First-principles data

1. orthorhombic Ag3GeZr2 (Pmm2, no. 25): HSE06 average volume per atom 18.5 Å3/atom
2. rhombohedral Co4Ga3Mn (R-3m, no. 166), biaxial ε∥ = -3.6%, (0001) plane: HISS (remark: doubtful) average volume per atom 13.2 Å3/atom
3. tetragonal AlFePtTi (I-4m2, no. 119): PET-OMat-S (machine-learned potential) average volume per atom 13.9 Å3/atom
4. tetragonal Al3As2AuSe2 (P-4m2, no. 115): PBEsol average volume per atom 23.4 Å3/atom
5. tetragonal Ba2Ge2RhRu (P-4m2, no. 115): PBEsol average volume per atom 25.5 Å3/atom
6. tetragonal copper indium telluride (I-42d, no. 122): r2SCAN average volume per atom 30.3 Å3/atom [experiment: volume = 29.33 Å³/atom (diffraction)]
7. rhombohedral aluminum monoselenide (R3m, no. 160): r2SCAN+D3(BJ) average volume per atom 24.9 Å3/atom
8. TaPt (Pmma): MACE-MPA-0 (machine-learned potential) average volume per atom 16.4 Å3/atom
9. rhombohedral silver aluminum sulfide (R-3m, no. 166): PBEsol average volume per atom 19.3 Å3/atom [experiment: AgAlS2 (P3m1): volume = 18.14 Å³/atom (diffraction)]
10. Nb2Fe (P-3m1), at 2.5 GPa: r2SCAN average volume per atom 15.1 Å3/atom
11. LiYSe2 (I41/amd): PBEsol average volume per atom 22.4 Å3/atom
12. hexagonal AsC2InV4 (P-6m2, no. 187): HSE12s average volume per atom 12.1 Å3/atom
13. orthorhombic PbTi2 (Cmcm, no. 63): r2SCAN average volume per atom 19.1 Å3/atom
14. monoclinic KLa2NbO6 (C2/m, no. 12), biaxial ε∥ = +2%, (001) plane: HSE06 average volume per atom 16.1 Å3/atom
15. rhombohedral indium monosulfide (R-3m, no. 166): LDA average volume per atom 25.2 Å3/atom [experiment: InS (Pnnm): volume = 23.29 Å³/atom (diffraction)]
16. TaRhSn (F-43m): N12 average volume per atom 19.1 Å3/atom
17. beta-ErH2 (Fm-3m), -2% biaxial strain in the (110) plane: SevenNet-0 (machine-learned potential) average volume per atom 11.0 Å3/atom [experiment: unstrained ErH2 (Fm-3m): volume = 11.20 Å³/atom (diffraction)]
18. monoclinic AsB4N2P (Pm, no. 6), pressure: 3 GPa: SevenNet-0 (machine-learned potential) (remark: doubtful: it relaxed to a cell whose proportions differ from the given one's by over 8%) average volume per atom 8.8 Å3/atom
19. orthorhombic Al3Bi2Ga2P3 (Imm2, no. 44): r2SCAN average volume per atom 24.4 Å3/atom
20. SrRuP (P4/nmm), -2.4% biaxial strain in the (001) plane: HSE06 average volume per atom 23.5 Å3/atom
21. Mg2Si2PSb3 (C2): optB86b-vdW average volume per atom 27.7 Å3/atom
22. rhombohedral BiCsF6K2 (R3, no. 146): HISS+SOC average volume per atom 22.0 Å3/atom
23. rhombohedral Mg7O8Zn (R-3m, no. 166): PBEsol average volume per atom 9.4 Å3/atom
24. cubic AsPtZn (F-43m, no. 216): AM05 average volume per atom 17.4 Å3/atom
25. MgGa2SnO6 (R3): r2SCAN+D3(BJ) average volume per atom 10.3 Å3/atom
26. tetragonal C2Fe2La (I4/mmm, no. 139), biaxial ε∥ = +1.5%, (001) plane: r2SCAN average volume per atom 12.5 Å3/atom
27. hexagonal AlW2 (P63/mmc, no. 194): HSE06 average volume per atom 15.3 Å3/atom
28. B-vanadium pentoxide (C2/c, no. 15): r2SCAN average volume per atom 10.2 Å3/atom [experiment: V2O5 (Pmmn): volume = 12.80 Å³/atom (292 K, diffraction)]
29. monoclinic AlAs2Ga2InP2 (Cm, no. 8): LDA average volume per atom 22.2 Å3/atom
30. tetragonal Co5NbTi4 (P4/mmm, no. 123), pressure: 3 GPa: SevenNet-0 (machine-learned potential) average volume per atom 13.2 Å3/atom
31. VMo3S2Se6 (P3m1): rVV10 average volume per atom 20.5 Å3/atom
32. monoclinic Ga5InSe3Te3 (Cm, no. 8), -2% [010] uniaxial strain: HSE06+D3(BJ) average volume per atom 26.5 Å3/atom